Task: estimate the DFT (LDA) result for silver subfluoride (Ag₂F) (remark: doubtful: it includes the strain energy of another functional's geometry).
Answer: energy of formation -0.71 eV per atom
In the lab, it shows a formation enthalpy of -211 kJ/mol (298.15 K).

Q: What does BLYP give for N-phase NaNbO₃ (remark: doubtful: it includes the strain energy of another functional's geometry)?
A: The energy of formation is -2.61 eV per atom.
Experiment gives NaNbO3 (orthorhombic perovskite, Pbcm) a formation enthalpy of -1299 kJ/mol (powder, 298 K, oxide melt solution calorimetry with thermochemical cycle).

Task: estimate the DFT-PBEsol result for monoclinic MoAs₂ (space group #12).
Answer: energy of formation -0.31 eV per atom

Q: What does DFT-PBEsol give for a nanosheet of Bi₂TeSSe?
A: The energy of formation is -0.27 eV per atom.

Task: estimate the DFT-PBE result for I-Cu2WS4 (space group I-42m) (remark: doubtful: it includes the strain energy of another functional's geometry).
Answer: energy of formation -0.44 eV per atom

Task: estimate the DFT-PBE result for monoclinic MoReS₂Te₂ (space group #8) (remark: doubtful: it includes the strain energy of another functional's geometry).
Answer: energy of formation -0.27 eV per atom

Q: What does revPBE+D3 give for orthorhombic Mg₃Sn (space group #65) (remark: doubtful: it includes the strain energy of another functional's geometry)?
A: The energy of formation is -0.14 eV per atom.

Task: estimate the DFT-PBEsol result for monoclinic Re₂SiGe (space group #4) (remark: doubtful: it includes the strain energy of another functional's geometry).
Answer: energy of formation -0.12 eV per atom

Task: estimate the DFT-PBE result for PtCoOSe (space group R3m) (remark: doubtful: it includes the strain energy of another functional's geometry).
Answer: energy of formation -0.19 eV per atom

Q: What does DFT-PBE give for orthorhombic WMo₂Si₆ (space group #21) (remark: doubtful: it includes the strain energy of another functional's geometry)?
A: The energy of formation is -0.41 eV per atom.

Task: estimate the RPBE result for CoCu (space group P-6m2) (remark: doubtful: it includes the strain energy of another functional's geometry).
Answer: energy of formation 0.19 eV per atom

Task: estimate the PBE+D3 result for a nanosheet of beta-GaSe (1L nanosheet) (remark: doubtful: it includes the strain energy of another functional's geometry).
Answer: energy of formation -0.54 eV per atom

Task: estimate the LAK result for hexagonal Ta₂NbN₃ (space group #174) (remark: doubtful: it includes the strain energy of another functional's geometry).
Answer: energy of formation -1.24 eV per atom

Q: What does PBE+D3 give for rhombohedral In₂AlGaO₆ (space group #146) (remark: doubtful: it includes the strain energy of another functional's geometry)?
A: The energy of formation is -1.94 eV per atom.

Task: estimate the WC result for TiO₂-II (remark: doubtful: it includes the strain energy of another functional's geometry).
Answer: energy of formation -3.13 eV per atom
In experiments on TiO2 (tetragonal (γ)), the formation enthalpy is -944 kJ/mol (298 K).

Q: What does DFT-PBE give for orthorhombic Sc₃In₂N₅ (space group #71) (remark: doubtful: it includes the strain energy of another functional's geometry)?
A: The energy of formation is -0.98 eV per atom.

Task: estimate the DFT-r2SCAN result for rhombohedral Au₆Cu (space group #166) (remark: doubtful: it includes the strain energy of another functional's geometry).
Answer: energy of formation 0.00 eV per atom

Q: What does LAK give for monoclinic Sn₃PtSe₈ (space group #12) (remark: doubtful: it includes the strain energy of another functional's geometry)?
A: The energy of formation is -0.36 eV per atom.

Task: estimate the SevenNet-l3i5+D3(BJ) (machine-learned potential) result for monoclinic In₂SiGeO₇ (space group #8).
Answer: energy of formation -2.00 eV per atom

Task: estimate the DFT-PBEsol result for orthorhombic AlB₂N₃ (space group #36).
Answer: energy of formation -1.27 eV per atom

Task: estimate the PET-MAD-S 1.6+D3(BJ) (machine-learned potential) result for a sheet of ThTe2I2 (space group C2/m) (1 layer).
Answer: energy of formation -1.28 eV per atom

Q: What does DFT-r2SCAN give for LaScAs2O8 (space group I-4m2) (remark: doubtful: it includes the strain energy of another functional's geometry)?
A: The energy of formation is -2.49 eV per atom.

Task: estimate the PET-MAD-S 1.6 (machine-learned potential) result for rhombohedral Ir₆Pt (space group #166).
Answer: energy of formation 0.02 eV per atom

Q: What does DFT-PBE give for orthorhombic Ni₂GeSi (space group #26) (remark: doubtful: it includes the strain energy of another functional's geometry)?
A: The energy of formation is -0.38 eV per atom.